First-principles data

Crystal & Space group & Case & Functional & ΔG_pbx (pH 0, 0 V) [eV atom⁻¹] & Fraction of non-O, non-H atoms dissolved or released as gas at pH 0 and 0 V [%] & PBR based on oxygen-containing solid products (pH 0, 0 V) \\
\hline
FeCo3P4 & Pmc2_1 & pH: 0 & a Pourbaix diagram (r2SCAN, with tabulated energies of ions and oxides) & 1.17 & 100 & 0.0 \\